Simulation summary

(112̄2)-oriented LuPPt surface in P6̄m2, No. 187
functional: r2SCAN meta-GGA
work function: 4.07 eV

HfNb₅O₂₄Sc₆ in P1̄, No. 2
functional: r2SCAN meta-GGA
density: 5.10 g/cm³
energy above competing phases: 46 meV/atom
cohesive energy: 6.97 eV/atom

AlBiO₆PbTi in R3m, No. 160
functional: r2SCAN meta-GGA
energy of formation: -2.39 eV per atom

AgHF₂ (silver hydrogen fluoride) in Amm2, No. 38
functional: r2SCAN meta-GGA
net moment: 0.00 μB per atom

AgInSiSe4 in I-4
functional: r2SCAN meta-GGA
net moment: 0.00 μB per atom

(0001)-oriented AlAu₂O₂ surface in P3̄m1, No. 164
functional: learned potential, on a structure that it relaxed and DFT didn't
adsorption energy of CO by a learned potential, on a structure that it relaxed and DFT didn't: -0.58 eV

Na3Ru4O12 in R-3
functional: r2SCAN meta-GGA
energy of formation: -1.29 eV per atom

Ba₂CrKO₉Ta₂ in P3̄m1, No. 164
functional: r2SCAN meta-GGA
energy of formation: -3.06 eV per atom

AlCu₂GaO₄ in C2/m, No. 12
functional: HSE06 hybrid DFT
theoretical least direct gap: 3.15 eV
theoretical band gap with spin-orbit coupling: 2.93 eV
experimental value: CuAl0.5Ga0.5O2 (alloy, R-3m): band gap = 2.84 eV (optical absorption)

ThNi2 in P6/mmm, (10-12) surface, no spin
functional: r2SCAN meta-GGA
surface energy: 1.56 J/m²

Ag₄O₈STe in Cc, No. 9
functional: r2SCAN meta-GGA
density: 6.23 g/cm³
cohesive energy: 3.62 eV/atom

Sc2Si9C9O4 in P3m1
functional: r2SCAN+rVV10
volume: 10.5 Å³ per atom